- Al2TiCd [P4/mmm]: HSE formation energy per atom -0.2 eV atom⁻¹
- Ti3In [Pmmn]: GGA-PBEsol formation energy per atom -0.2 eV atom⁻¹
- Mo3Ir [Pm-3n]: PET-MAD-S 1.6 (machine-learned potential) formation energy per atom -0.1 eV atom⁻¹
- Cu6SrBaSi2 [P-4m2], m/n superlattice, m = 1, n = 1: SevenNet-0 (machine-learned potential) formation energy per atom -0.2 eV atom⁻¹
- Pd3Ni3V2 [Pmmn], m/n superlattice, m = 2, n = 2: BEEF-vdW (remark: doubtful: it includes the strain energy of another functional's geometry) formation energy per atom -0.2 eV atom⁻¹
- chalcopyrite TlCuSe2: HSE (remark: doubtful: it includes the strain energy of another functional's geometry) formation energy per atom -0.3 eV atom⁻¹ [expt.: formation enthalpy -97.22 kJ/mol (298 K, EMF with liquid electrolyte)]
- AlNiPdHf [F-43m]: RPA@r2SCAN formation energy per atom -0.7 eV atom⁻¹
- Al2Ta3Zr3 [R32]: HSE (remark: doubtful: it includes the strain energy of another functional's geometry) formation energy per atom -0.1 eV atom⁻¹
- Co2Cu [I4/mmm]: RPA@PBEsol (remark: doubtful: it includes the strain energy of another functional's geometry) formation energy per atom 0.1 eV atom⁻¹
- ZnMgC [P4/nmm], m/n superlattice, m = 1, n = 1: HSE formation energy per atom 0.4 eV atom⁻¹
- Nb2LaSi2C [P4/mmm]: r²SCAN formation energy per atom -0.7 eV atom⁻¹
- PbSnPd6 [Fm-3m], m/n superlattice, m = 1, n = 1: LDA (remark: doubtful: it includes the strain energy of another functional's geometry) formation energy per atom -0.4 eV atom⁻¹